DFT results

A sheet of Mo2S3Te [P21/m] (2 layers) was studied in vdW-DF-cx, where its electron affinity equals 4.95 eV.
the (1 1 0) rocksalt BaS surface (15.7 Å slab) was studied in revPBE+D3, where its electron affinity equals 1.18 eV. Experimentally, BaS (cubic, Fm-3m) has an electron affinity of 0.84 eV (800 K).
Within DFT-PBEsol, the (110) surface of zinc-blende GaN [F-43m] (9.6 Å film) is found to have an electron affinity of 4.35 eV. Measurements on GaN (wurtzite, P63mc) find an electron affinity of 4.1 eV (298 K).
Within PBE+D3, a 2D form of hexagonal Ga2TeSe [P6_3mc] (2L) (remark: doubtful) is found to have an electron affinity of 3.85 eV.
Within PBE0@PBE, a sheet of Zr2Se3S3 [Pm] (2 layers) (remark: doubtful: the step to a band edge, which was taken from another method's bands, may not hold here) is found to have an electron affinity of 4.08 eV.
A sheet of WMoTe4 [C2/m] (1 layer) was studied in PBE+D3(BJ), where its electron affinity equals 3.58 eV.
The (110) surface of LaSO [Cmce] (5.4 Å film) was studied in PBEsol+D3(BJ), where its electron affinity equals 1.72 eV.
Within PBE0@PBE, the (1 1 0) zincblende AlP surface [F-43m] (9.7 Å slab) is found to have an electron affinity of 4.19 eV.
the (10-10) hexagonal Li3N surface [P6/mmm] (15.6 Å slab) was studied in DFT-PBEsol, where its electron affinity equals 1.87 eV.
the (1 0 0) orthorhombic Zn3S2Se surface [Imm2] (3.9 Å slab) was studied in DFT-PBEsol, where its electron affinity equals 3.29 eV.
Within WC, the (1 0 0) β-Ga2O3 surface [C2/m] (6.1 Å slab) is found to have an electron affinity of 5.14 eV. As measured, it has an electron affinity of 4 eV (single crystal, (100) face, photoemission spectroscopy).
the (0 1 0) orthorhombic Ta2O5 surface [Pmmn] (19.7 Å slab) was studied in DFT-PBE, where its electron affinity equals 4.43 eV. In the lab, Ta2O5 (phase not stated) shows an electron affinity of 3.3 eV.
A 2D form of orthorhombic AlGa2N3 [Fmm2] (2L) was studied in DFT (LDA), where its electron affinity equals 3.47 eV.
A 2D form of Sn2GeSe6 was studied in DFT (LDA), where its electron affinity equals 5.76 eV.
the (0 1 0) monoclinic Al4As3Sb surface [Cm] (10.3 Å slab) was studied in DFT (r2SCAN), where its electron affinity equals 4.41 eV.
Within DFT-PBEsol, the (11-20) rhombohedral LiSbO3 surface [R-3] (5.2 Å slab) is found to have an electron affinity of 5.04 eV.
Within LAK, the (110) surface of Si2CGe [I-42d] (8.8 Å film) is found to have an electron affinity of 4.77 eV.
Within DFT-PBE, the (0 1 0) orthorhombic SiSn surface [Imm2] (3.7 Å thick hydrogen-passivated film) is found to have an electron affinity of 3.40 eV.
A 2D form of rhombohedral GeTiO3 [R-3] (1 monolayer) was studied in rev-vdW-DF2, where its electron affinity equals 4.07 eV.
the (0 1 0) orthorhombic Pb2ZrTiO6 surface [Amm2] (12.0 Å slab) was studied in DFT-PBEsol, where its electron affinity equals 3.13 eV.
Within DFT-PBE, a 2D form of AlB2N3 is found to have an electron affinity of 1.62 eV.
Within HSEsol, a sheet of CrBr3 [R-3] (1 layer) is found to have an electron affinity of 4.53 eV.
A 2D form of monoclinic Sn3S4Se2 [Cm] (1 monolayer) was studied in PBE+D3(BJ) (remark: doubtful), where its electron affinity equals 5.08 eV.
Within hybrid DFT (HSE06), the (11-20) rhombohedral Pb2SSe surface [R-3m] (8.6 Å slab) is found to have an electron affinity of 3.20 eV.